First-principles data

DFT-HSE06 run on KBiS2 (Fd-3m) finished: computed least direct gap = 2.29 eV [experiment: KBiS2 (alloy, Fm-3m): band gap = 1.23 eV (diffuse reflectance)]
vdW-DF3-opt2 run on Cu1 Sc1 Se3 Sr1 (Cmcm) finished: density = 5.39 g/cm³, energy above competing phases = -36 meV/atom
DFT-PBE run on MnFe2Ir2Pt (P4/mmm) finished: energy of formation = -0.2 eV per atom
DFT-PBE run on Rb2LiBaCl5 (I4/mcm) finished: computed band gap = 5.1 eV
DFT-r2SCAN run on Ba1 Bi3 K1 Mn2 (I4/mmm) finished: volume = 32 Å³ per atom
DFT-r2SCAN run on Bi1 F6 Li1 Tl2 (Fm3̄m) finished: density = 7.59 g/cm³, energy above competing phases = 55 meV/atom, cohesive energy = 3.70 eV/atom
DFT-HSE06 run on pyrochlore potassium tantalum oxide finished: net moment = 0.0 μB per atom
r²SCAN+rVV10 run on Na4 Se4 Sn1 (P4̄2m) finished: density = 3.15 g/cm³, cohesive energy = 3.07 eV/atom [experiment: Na4 Se4 Sn1 (tetragonal): density = 3.61 g/cm³ (single crystal, calculated from X-ray cell)]
r²SCAN+U run on strontium hexafluorotitanate (SrTiF₆) (Fm3̄m) finished: density = 2.63 g/cm³, energy above competing phases = 12 meV/atom
DFT-HSE06 run on 3R-silver aluminum oxide finished: computed least direct gap = 4.14 eV
r²SCAN+D3 run on hydrated lime (Ca(OH)₂) (Pna2₁) finished: volume = 10 Å³ per atom [experiment: Ca(OH)2 (P-3m1): volume = 10.96 Å³/atom (298 K, diffraction)]
DFT-r2SCAN run on Be2 Cr1 Ti1 (P4/mmm), without spin polarization finished: computed band gap = 0.0 eV
DFT-r2SCAN run on Cu2O(PO4) (C2/c) finished: volume = 11 Å³ per atom
DFT-PBE run on K2 O1 S2 Ti1 (Cc) finished: density = 2.44 g/cm³, energy above competing phases = 50 meV/atom, cohesive energy = 4.46 eV/atom
DFT-r2SCAN run on LiMo3Se3 (Pcca) finished: volume = 22 Å³ per atom
DFT-r2SCAN run on dilead molybdate (Pb₂MoO₅) (C2/m) finished: bulk modulus = 35 GPa
BEEF-vdW run on Ba2SrY4O9 (R3) finished: energy of formation = -3.3 eV per atom
DFT-r2SCAN run on Co2 Nb1 Pd1 (I4/mmm) finished: largest atomic moment = 1.79 μB, magnetisation = 0.00 T, size of the spin polarisation at Fermi level = 0.0 %, lead of parallel spins over the best other order = -109 meV per magnetic atom
r²SCAN+rVV10 run on BeP2O4F4 (Cc) finished: energy of formation = -2.8 eV per atom
a fit to the RPA's screening (on r²SCAN's bands) run on Cl3 N1 Sr3 (Pm3̄m) finished: inverse range of the screening = 1.22 Å⁻¹
r²SCAN+rVV10 run on Ag1 Br1 F5 (P4/m) finished: density = 3.64 g/cm³, energy above competing phases = 74 meV/atom, cohesive energy = 2.35 eV/atom
r²SCAN+rVV10 run on KCuF4 (Cmc21) finished: volume = 14 Å³ per atom
DFT-r2SCAN run on gamma'-molybdenum monocarbide finished: density = 8.75 g/cm³, cohesive energy = 6.75 eV/atom, states at Fermi level = 0.32 per eV per atom [experiment: MoC (phase not stated): density = 8.78 g/cm³ (293 K, theoretical, from lattice parameters)]
DFT-PBE run on Ba1 F1 Mn1 Sb1 (P4/nmm) finished: largest atomic moment = 3.78 μB, magnetisation = 0.00 T, lead of parallel spins over the best other order = -380 meV per magnetic atom [experiment: ordered moment = 3.66 μB (for Mn, at 4 K, by neutron diffraction, on a powder)]
DFT-r2SCAN run on Al4 Co1 Fe4 W1 (P4/m) finished: net moment = 0.0 μB per atom
DFT-r2SCAN run on B1 K1 Na2 O3 (Pmmn) finished: density = 2.58 g/cm³, energy above competing phases = -20 meV/atom, cohesive energy = 4.68 eV/atom
DFT-r2SCAN run on Lu2ZrO5 (C2/m) finished: net moment = 0.0 μB per atom
r²SCAN+U, with Eu²⁺ and U = 5 eV run on Br1 Cl1 Eu1 (Pnma) finished: position of the lowest empty 4f level by r2SCAN+U = 11.5 eV, position of the highest filled 4f level by r2SCAN+U = 1.1 eV
DFT-r2SCAN run on Co6 Cu1 Fe1 (Fm3̄m) finished: energy of formation = 0.1 eV per atom
DFT-r2SCAN run on Mn1 O6 Sr2 Tc1 (R3̄) finished: energy of formation = -2.5 eV per atom
DFT-HSE06 run on Hg3 O8 Re2 S2 (Cmce) finished: energy of formation = -1.1 eV per atom
DFT-r2SCAN run on Bi1 Cs3 Pb3 (P2₁/m) finished: volume = 52 Å³ per atom